Computed values

When Fe₄Ni₃ (I4/mmm) is calculated with r²SCAN, the K0 is 188 GPa. We ran r²SCAN on a (101̄0)-oriented surface of LaNi₄Ga (P6̄m2) (spin-paired calculation) and found that its surface formation energy is 1.60 J m-2. We ran r²SCAN on ordered CuIn₀.₅Ga₀.₅Te₂ (I4̄) and found that its calculated band gap Eg is 0.60 eV. When CuIn0.5Ga0.5Te2 (alloy, I-42d) is measured, the band gap is 1.27 eV (film, optical absorption). When Ga2SiTe (I-42d) is calculated with AFQMC on cohesion (against r2SCAN), the AFQMC correction to the cohesive energy is 0.09 eV per atom. When gamma-magnesium hydride is calculated with HSE, the calculated band gap Eg is 4.73 eV. We ran r²SCAN on TaMn₂B₄ (Immm) and found that its enthalpy of formation is -0.60 eV per atom. We ran r²SCAN on YNb₂O₅N (P2₁/c) and found that its enthalpy of formation is -2.89 eV per atom. We ran r²SCAN on a (211)-oriented surface of ScNi₄Au (F4̄3m) and found that its surface formation energy is 2.08 J m-2. When MgAl₂SnN₄ (I4̄2m) is calculated with r²SCAN, the D_calc is 4.37 g/cm3, the decomposition energy (negative if stable) is 60 meV atom⁻¹ and the cohesive energy (E_coh) is 4.92 eV per atom. We ran HSE on RbKS (Pnma) and found that its calculated Eg^dir is 3.30 eV. When a (100)-oriented surface of defect chalcopyrite mercury thiogallate is calculated with r2SCAN+rVV10, the surface formation energy is 0.62 J m-2. We ran r²SCAN on a (120)-oriented surface of Zr₂₁S₈ (I4/m) and found that its surface formation energy is 1.69 J m-2.